Computed values

formula  space group  system  theory  remark  result  experimental value
TlBr2I  P6_3/mmc, hexagonal  -  rSCAN  doubtful: it includes the strain energy of another functional's geometry  enthalpy of formation -0.6 eV/atom  -
SnCo  Pm-3m, cubic  -  DFT-LDA  -  calculated band gap 0.0 eV  SnCo (P6/mmm): band gap 0 eV (metallic, no gap)
SnNa2MgS4  I-4, tetragonal  -  DSH  -  calculated band gap 4.5 eV  -
ordered ZrTaSe3.5Te0.5  Pm, monoclinic  -  r²SCAN+D3(BJ)  -  volume per atom 24 Å3/atom  -
RbBrCl2  R-3m, rhombohedral  +2% biaxial strain in the (0001) plane  HSE  -  volume per atom 33 Å3/atom  -
Al3Co5  P3m1, trigonal  -  HSE  -  net spin moment 1.1 μ_B/atom  -
FeSrBa2Se6  I4/m, tetragonal  -  GGA-PBEsol  -  volume per atom 28 Å3/atom  -
Co4Pt3Ge4  P3m1, trigonal  -  GGA-PBEsol  -  volume per atom 14 Å3/atom  -
Ga3Pu  Pm-3m, cubic  -  GGA-PBEsol  -  volume per atom 18 Å3/atom  -
V3Si5C8  P3m1, trigonal  -  GGA-PBEsol  -  density of electronic states g(E) within roughly 0.4 eV on either side of the Fermi level 0.442 states/eV per atom; max. atomic spin moment ms 0.188 Bohr magnetons  -
C24H56BiI9N4  P-1, triclinic  +1.5% uniaxial strain along [010]  GGA-PBEsol  -  strain energy 0.021 meV per atom; uniaxial stress (tension positive) 0.093 GPa  -
AlScHf  P6_3/mmc, hexagonal  -  MACE-MPA-0 (machine-learned potential)  -  bulk elastic modulus 85 GPa  -
Cr2Te2BrI  Pmm2  spins alternating (010) planes  rev-vdW-DF2  -  calculated band gap 0.0 eV  -
SnGaAgSe4  Imma, orthorhombic  -  GGA-PBEsol  -  enthalpy of formation -0.3 eV/atom  -
NbGeO4  I-4, tetragonal  -  GGA-PBEsol  -  lowest optical phonon frequency at Γ (imaginary shown as negative) 65.17 cm-1  -
NbSi7C3Ge5  R3m, rhombohedral  -  r²SCAN+SOC  doubtful: it includes the strain energy of another functional's geometry  enthalpy of formation 0.3 eV/atom  -
Zn3RuLa4  Pmm2, orthorhombic  -  SevenNet-l3i5 (machine-learned potential)  -  volume per atom 27 Å3/atom  -
theta-Al2O3  -  +3.6% uniaxial strain along [100], other dimensions held  HSE06+BSE  -  ground-state direct-exciton binding energy 0.546 eV; EX (lowest bright state) 5.955 eV; refractive index at λ = 589 nm from the Bethe–Salpeter equation 1.778  unstrained Al2O3 (R-3c): exciton binding 0.13 eV (from a model of the critical points, by vacuum ultraviolet spectroscopy); unstrained Al2O3 (sapphire, R-3c): refractive index 1.76 (birefringent)
ordered LiMg0.5Zn0.5N  R3m, rhombohedral  -  GGA-PBEsol  -  bulk elastic modulus 112 GPa  -
GeSi5C6  P-4m2, tetragonal  -  MN12-SX  -  calculated band gap 2.4 eV  -
ordered W0.5Mo0.5S1.5Se0.5  -  2D sheet  GGA-PBEsol  -  CBM effective mass 0.45 m_e  -
Hf3Ga2  P4/mbm  -  r²SCAN+SOC  -  density of electronic states g(E) within roughly 0.2 eV on either side of the Fermi level 0.994 states/eV per atom  -
GaCd2LiSe4  I-4, tetragonal  -  GGA-PBEsol  -  a 5.867 Å; length of lattice vector c 11.80 Å; theoretical density 5.048 g/cm^3; average distance from each atom to its closest neighbor 2.484 Å  -
VTaTi2Ge2  Immm, orthorhombic  -  optB88-vdW  -  density of electronic states g(E) within roughly 0.2 eV on either side of the Fermi level 0.607 states/eV per atom  -